With PBE+D3, we obtain for LuAu₂ (I4/mmm) a ΔE_f of -0.86 eV atom⁻¹.
Calculations on iron oxychloride (Pmmn) with vdW-DF-cx yield a ΔE_f of -1.14 eV atom⁻¹. In the lab, it shows a formation enthalpy of -97.65 kcal/mol (298 K).
With B3LYP, we obtain for alpha-cadmium sulfate a ΔE_f of -1.41 eV atom⁻¹. As measured, it has a formation enthalpy of -933.4 kJ/mol (single crystal, 298 K).
Calculations on tetrapotassium hexaniobate (Pna2₁) with HSEsol yield a ΔE_f of -2.72 eV atom⁻¹.
Calculations on BaY₂ZnO₅ (Pnma) with DFT-PBEsol (remark: of the electrons alone, at long wavelengths) yield a n of 2.15 and a refractive index anisotropy (Δn) of 0.0243.
Calculations on sodium metasilicate (Cmc2₁) with DFT-PBE yield a mean atomic volume of 13.3 A^3/atom. Measurements on it find a volume of 12.58 Å³/atom (diffraction).
Calculations on scheelite-type lithium gadolinium fluoride with r²SCAN+D3 yield a compression modulus of 86 GPa. In experiments on it, the bulk modulus is 76 GPa (Birch-Murnaghan fit).
Calculations on fluorite-type AuGa₂ with PET-OMAD, Reuss's bound at 300 K, on a structure that the potential relaxed and DFT didn't yield a compression modulus of 80 GPa.
With MS2, we obtain for spinel ZnCr2S4 (Fd-3m) a site-resolved spin magnetic moment of Cr of 2.63 Bohr magnetons.
Calculations on magnesium tetraboride (Pnma) with LAK yield a mean atomic volume of 8.9 A^3/atom. In the lab, MgB4 (Pnma) shows a volume of 9.04 Å³/atom (diffraction).
Calculations on cesium sulfate (Pnma) with DFT-PBE yield a mean atomic volume of 21.5 A^3/atom. Experimentally, it has a volume of 20.00 Å³/atom (diffraction).
With r²SCAN+rVV10, we obtain for fergusonite lanthanum niobate (C2/c) a cohesive energy of 7.20 eV atom⁻¹.
With RPBE, we obtain for MAX-phase V₂GeC a magnetic moment per atom of 0.00 μB per atom.
Calculations on Li2Pd3B (P4332) with DFT-r2SCAN yield a unit-cell parameter a of 6.773 Å. As measured, it has a = 6.753 Å (filled β-Mn type).
Calculations on ZrGeTe₄ (Cmc2₁) (lattice parameters and atomic positions from r2SCAN+rVV10) with G0W0 from r²SCAN yield a theoretical electronic band gap of 0.81 eV. Experimentally, it has a band gap of 0.5 eV (photoresponse onset).
With optB88-vdW, we obtain for GdRh (Pm3̄m) a unit-cell parameter a of 3.452 Å. As measured, it has a = 3.435 Å (CsCl type, 298 K).
Calculations on galena (lead sulfide) with HSE06+D3 yield a unit-cell parameter a of 5.871 Å. Experiment gives PbS (Fm-3m) a = 5.94 Å (300 K).
Calculations on LiYbW₂O₈ (P2/c) with DFT-r2SCAN yield a ΔE_f of -2.65 eV atom⁻¹.
Calculations on demicheleite-(Cl) (bismuth sulfochloride) (Pnma) with r²SCAN-L yield a unit-cell parameter a of 7.793 Å, a unit-cell parameter b of 4.003 Å and a unit-cell parameter c of 10.400 Å. Measurements on it find a = 7.751, b = 3.995, c = 9.992 Å (diffraction, on the paper's own axes).
With DFT-PBE, we obtain for chalcopyrite silver gallium sulfide a static dielectric constant ε_0 of 10.5. As measured, it has a static permittivity of 8.37 (chalcopyrite).
With r²SCAN+D4, we obtain for yttrium manganite (P6₃cm) a mean atomic volume of 12.3 A^3/atom. Experimentally, YMnO3 (P63cm) has a volume of 12.41 Å³/atom (293 K, diffraction).
Calculations on claudetite (arsenic trioxide) with optB86b-vdW yield a ΔE_f of -1.28 eV atom⁻¹. In experiments on As2O3 (P21/c), the formation enthalpy is -655.88 kJ/mol (claudetite, 298 K).
With LC-ωPBE, we obtain for red bronze KMo₃O₉ (cell and ions relaxed in r2SCAN+U) a theoretical smallest direct gap of 5.43 eV.
With AM05, we obtain for rock-salt sodium bromide a ΔE_f of -1.54 eV atom⁻¹. When it is measured, the formation enthalpy is -361 kJ/mol (cubic, 298 K).
With OFR2, we obtain for Ti3GeC2 (P63/mmc) a unit-cell parameter a of 3.082 Å and a unit-cell parameter c of 17.708 Å. In the lab, it shows a = 3.077, c = 17.76 Å (Ti3SiC2 type).
Calculations on ferroelectric lithium tantalate (R3c) with BEEF-vdW yield a mean atomic volume of 10.8 A^3/atom. Experiment gives LiTaO3 (R3c) a volume of 10.56 Å³/atom (diffraction).
Calculations on GdNi (Cmcm) with r²SCAN+D3 yield a magnetic moment per atom of 3.72 μB per atom. As measured, GdNi (Cmcm) has a saturation moment per atom of 3.7 μB (bulk magnetization).
With r²SCAN+rVV10, we obtain for α-titanium aluminum carbide 312 a cohesive energy of 6.55 eV atom⁻¹.
Calculations on rock-salt cesium hydride (Fm3̄m) with r²SCANh yield a theoretical electronic band gap of 3.26 eV. When CsH (Fm-3m) is measured, the band gap is 4.4 eV (at zero pressure).
With PBE0, we obtain for antifluorite Li2Te (Fm-3m) a ΔE_f of -1.19 eV atom⁻¹. Experiment gives it a formation enthalpy of -85 kcal/mol, or -1.23 eV/atom (298 K).
Calculations on hP12-tungsten diboride (P6₃/mmc) with SCAN yield a polycrystalline shear modulus G of 229 GPa, a Young's modulus of a randomly oriented polycrystal of 562 GPa, a Poisson's ratio (polycrystalline average) of 0.226, an elastic tensor component C11 of 623 GPa, an elastic tensor component C12 of 155 GPa and an elastic tensor component C13 of 208 GPa.
With r²SCAN+D4, we obtain for ScCu₂ (I4/mmm) a ΔE_f of -0.23 eV atom⁻¹.